Simulation summary

With PET-MAD-S 1.6 (machine-learned potential), we obtain for Sn2Sb2SeTe4 (Cm) an E_f of -0.20 eV/atom.
With WC, we obtain for fluorite-type scandium dihydride a calculated bandgap of 0.00 eV.
Calculations on orthorhombic nickel germanide(100) surface (8.0 Å film) with WC yield a work function Φ of 4.56 eV.
Calculations on CSi₃(11-20) surface (R3m, No. 160) (8.2 Å film) with DFT (LDA) yield a D(E) averaged from about 0.2 eV below to about 0.2 eV above EF of 0.290 states/eV per atom.
Calculations on rutile-type zirconium oxide(100) surface (P4₂/mnm, No. 136) (9.7 Å film) with DFT-HSE06 yield a calculated Eg^dir of 5.694 eV. Experimentally, bulk ZrO2 (monoclinic, P21/c) has a smallest direct gap of 5.3 eV (electron energy loss spectroscopy).
With RPBE, we obtain for RhPt (P4/mmm, No. 123) a D(E) averaged from about 0.2 eV below to about 0.2 eV above EF of 1.699 states/eV per atom and an average electron speed at the Fermi level of 4.282 10⁵ m/s.
Calculations on CoCu(11-20) surface (P-6m2, No. 187) (3.7 Å film) with WC yield a D(E) averaged from about 0.2 eV below to about 0.2 eV above EF of 1.067 states/eV per atom, a spin polarization near the Fermi level of -64.18 % and a largest single-site spin moment (m_max) of 1.950 μ_B.
Calculations on Mg2ZnSi3N6 (P31m) with PET-OMAD-S (machine-learned potential) yield a modulus of rigidity (Hill average) of 88.53 GPa, an aggregate Young's modulus Y (VRH) of 225.1 GPa, a frequency of the highest optical mode at Γ in the computed cell of 1021 cm^-1 and an E_mix (ref. ZnSiN₂ and MgSiN₂, both P3m1) of -8.318 meV per atom.
Calculations on a freestanding sheet of 1T-TiSSe (1 layer) with rVV10 yield a work function Φ of 5.51 eV.
Calculations on ordered Sn₀.₂₅Ge₀.₂₅Si₀.₅O₂ (P1, No. 1) with PBE+D3(BJ) yield an E_f of -2.15 eV/atom.
Calculations on a freestanding sheet of B₄N₃P (R-3m, No. 166) (2 layers) with HSE06@PBE yield an E_vac − E_CBM of 2.70 eV.
With HSE06@PBE, we obtain for a (101) film of ZnGa2S4 (about 9 Å thick (on the ordered crystal's own axes), with O for the outermost S) an E_vac − E_CBM of 3.80 eV.